DFT results

NbTaN [P4/nmm, no. 129], (100) facet, slab thickness = 4.7 Å / DFT (r2SCAN) / work function: 3.79 eV
VHfSi$_4$ [Amm2, no. 38], (010) facet, slab thickness = 5.4 Å / DFT (PBE) / work function: 4.58 eV
3R-tantalum disulfide, 2D sheet, 1L / PBE+D3(BJ) / work function: 5.92 eV [measured: TaS2 (P63/mmc): work function = 5.6 eV]
PbZnPdRu [P4mm, no. 99], (110) facet, slab thickness = 9.1 Å / rev-vdW-DF2 / work function: 4.53 eV
MnP-type NiSi [Pnma], (001) surface, 8.2 Å film / DFT-LDA / work function: 4.64 eV [measured: NiSi (Pnma): work function = 4.82 eV]
RhTe2 [Pnnm], (100) surface, 5.4 Å film / revPBE / work function: 4.44 eV
D019 WIr3 [P63/mmc], (0001) surface, 11.0 Å film / rev-vdW-DF2 / work function: 5.70 eV
GeTe (germanium telluride), (10$\bar{1}$0)-oriented film, thickness of about 7 Å, with substitution of the outermost Te by S / HSEsol (remark: doubtful: the step to a band edge, which was taken from another method's bands, may not hold here) / work function: 4.98 eV
rock-salt titanium nitride [Fm$\bar{3}$m, no. 225], (110) facet, slab thickness = 7.4 Å / DFT (PBEsol) / work function: 3.09 eV [measured: TiN (Fm-3m): work function = 3.75 eV]
SnHfSe$_4$ [P2/m, no. 10], 2D sheet, 1L / DFT-LDA / work function: 6.15 eV
ordered Co$_2$Hf$_{0.5}$Zr$_{0.5}$Si$_2$ [C2/m, no. 12], (010) facet, slab thickness = 5.5 Å / RPBE / work function: 4.12 eV
θ-tantalum nitride [P$\bar{6}$m2, no. 187], (11$\bar{2}$0) facet, slab thickness = 7.3 Å / DFT (PBEsol) / work function: 4.49 eV [measured: TaN (phase not stated): work function = 4.3 eV (film, approximate, gate metal)]
BaRhAgAs2 [I-4m2], (100) surface, 6.7 Å film / DFT (PBE) / work function: 3.51 eV
LaTe$_2$ (lanthanum ditelluride) [Pma2, no. 28], (100) facet, slab thickness = 11.3 Å / vdW-DF / work function: 4.82 eV
CoFeB [Fmmm, no. 69], (110) facet, slab thickness = 3.6 Å / DFT (PBEsol) / work function: 4.50 eV
IrCu5 [C2/m], (100) surface, 12.5 Å film / DFT (PBEsol) / work function: 5.14 eV
ordered NiGe$_{0.5}$Si$_{0.5}$ [P2$_1$/m, no. 11], (001) facet, slab thickness = 17.3 Å / DFT-LDA / work function: 4.70 eV
Al$_5$Ni$_2$ [R$\bar{3}$m, no. 166], (11$\bar{2}$0) facet, slab thickness = 7.0 Å / DFT-LDA / work function: 4.45 eV
SnSi2CGe2 [Imm2], (100) surface, 7.5 Å film / r²SCAN+rVV10 / work function: 4.99 eV
NiRu$_2$Si$_6$ [Immm, no. 71], (100) facet, slab thickness = 7.7 Å / DFT (PBE) / work function: 4.86 eV
TiZr$_2$N$_3$ [P$\bar{3}$m1, no. 164], (10$\bar{1}$0) facet, slab thickness = 5.5 Å / DFT (PBEsol) / work function: 3.61 eV
ordered Sn$_{0.5}$Si$_{0.5}$STe$_{0.25}$Se$_{0.75}$, 2D sheet / DFT (PBE) (remark: doubtful) / work function: 5.17 eV
Ag (silver), (111)-oriented film, thickness of about 12 Å, with substitution of the outermost Ag by Cu / DFT (PBEsol) (remark: doubtful) / work function: 4.48 eV
MoMnN$_2$ [P6$_3$/mmc, no. 194], (11$\bar{2}$0) facet, slab thickness = 4.2 Å / DFT (PBE) (remark: doubtful) / work function: 4.15 eV